ordered Sc0.5In0.5N [R-3m], (0001) biaxial strain, ε = -1.5% | PET-OMAD-S (machine-learned potential) | energy difference ΔE with respect to the unstrained lattice 7.194 meV/atom | mean biaxial stress (tension positive) -6.666 GPa
magnesium zinc cadmium chloride (Mg3Zn2CdCl6) [C2/m] | HSE06 (remark: doubtful: the cell and its end members may not have kept one structure) | alloy formation enthalpy from the R-3m parent compounds MgCdCl2 and MgZnCl2 -1.733 meV/atom
ordered Cs1.5Na0.5Mo0.5W0.5O4 [P3m1], (0001) biaxial strain, ε = +1% | vdW-DF3-opt1 | cell volume per atom 20.1 Å³ per atom
zirconium titanium ruthenium nitride (ZrTi2RuN4) [R3m] | PBEsol | lowest zone-centre optic mode frequency (negative when imaginary) 99.78 cm^-1
sodium silver fluoride (NaAgF6) [R-3m], under an applied pressure of 1.5 GPa | PBEsol (remark: doubtful: two programs disagree under PBEsol) | calculated band gap 1.04 eV
magnesium metavanadate (MgV2O6) [C2/m] | r2SCAN (remark: doubtful: this method may have relaxed the cell to another structure than the given one) | smallest first-neighbour distance of oxygen 1.625 angstrom | longest O–neighbour distance in the first coordination sphere 2.316 angstrom
AuF2 [Cmce], -1% uniaxial strain along [001] | LDA (VWN) | calculated band gap 0.00 eV
ordered SrAgP0.5Sb0.5 [Amm2] | PET-OMAD-S (machine-learned potential) | cell volume per atom 25.1 Å³ per atom
dinickel boride (Ni2B) [I4/mcm], -2.4% axial strain in the [001] direction | PBEsol | cell volume per atom 8.4 Å³ per atom; vs experiment: unstrained Ni2B (I4/mcm): volume 8.82 Å³/atom (diffraction)
InSnI2Br [Cm] | HSE06 | calculated band gap 1.91 eV
Ca2Pd3Si [R-3m] | PBEsol | C33 198.3 GPa | C44 25.85 GPa | Poisson's ratio from the Hill-averaged bulk and shear moduli 0.325 | polycrystalline longitudinal sound velocity 4.972 km s⁻¹ | transverse acoustic velocity v_T in polycrystalline form 2.530 km s⁻¹ | elastic Debye temperature θ_D 323.6 K
ordered Zr0.5Ti0.5Cl3 [Fm-3m] | SOGGA (remark: not the ground state) | magnetic moment 0.25 μ_B/atom
chalcopyrite CuInSe2 [I-42d] | HSE06 | calculated direct gap E_g,dir 0.771 eV; vs experiment: band gap 1.0 eV (chalcopyrite, direct)
Ca2IrO3 [Immm] | SevenNet-0 (machine-learned potential) (remark: without LO-TO splitting) | top zone-centre optical mode 724 cm^-1
Cd5S3Te2 [I-4m2] | revTPSS | electron effective mass 0.09 m_e
ordered PbCdS1.5Te0.5 [R3m] | PET-OMat-S (machine-learned potential) | E_form -0.45 eV/atom